When BaMnGe (P4/nmm) (-3% equibiaxial strain in (100)) is calculated with WC, the net magnetization is 1.1 μB per atom. We ran HSE06 on NiIr₃Co₄ (C222) (remark: doubtful: the cell isn't fully relaxed) and found that its net magnetization is 1.3 μB per atom. When Sc₂CoAg (P4/mmm) is calculated with PBEsol (remark: doubtful), the net magnetization is 0.1 μB per atom. When GdIr2Ga2 (I4/mmm) (+1% uniaxial strain along [001]) is calculated with HSE06, the net magnetization is 1.4 μB per atom. When CrBr₂Cl (P1) is calculated with optB88-vdW+U, the net magnetization is 0.8 μB per atom. When Ti₃NbMoGe₃ (P4mm) is calculated with optB86b-vdW, the net magnetization is 0.1 μB per atom. When GdGaO₃ (R3̄c) (keeping the GdAlO₃ lattice) is calculated with r2SCAN, the net magnetization is 1.4 μB per atom. When LiCo₂GaO₄ (I4̄2m) is calculated with PBEsol+U, the net magnetization is 0.0 μB per atom. When MnIr₂ (Cmmm) is calculated with PBEsol, the net magnetization is 0.6 μB per atom. We ran r2SCAN on YFe₂GeSi (I4mm) (+1.5% equibiaxial strain in (001)) (remark: doubtful: it relaxed to a cell whose proportions differ from the given one's by over 8%) and found that its net magnetization is 1.0 μB per atom. We ran r2SCAN on Ba₂Co₂OSe₂F₂ (I4/mmm) and found that its net magnetization is 0.7 μB per atom. When Y₃Fe₂Hg (P4/mmm) is calculated with HSE06 (remark: not the ground state), the net magnetization is 0.9 μB per atom. When TiCo₂Al₂ (I4/mmm) is calculated with r2SCAN, the net magnetization is 0.7 μB per atom. When Ta₂W₂Co (I4/mmm) is calculated with r2SCAN+rVV10 (remark: not the ground state), the net magnetization is 0.4 μB per atom. We ran HSE06+D3(BJ) on Hf₂TaMoS₄Se₄ (C2/m) (remark: not the ground state) and found that its net magnetization is 0.2 μB per atom. We ran PBEsol on stannite Cu₂MnSnS₄ (+1.5% equibiaxial strain in (110), other strain components zero) and found that its net magnetization is 0.6 μB per atom. In experiments on unstrained Cu2MnSnS4 (I-42m), the saturation moment per atom is 0.5875 μB (in a saturating field, 1.4 K, vibrating-sample magnetometry).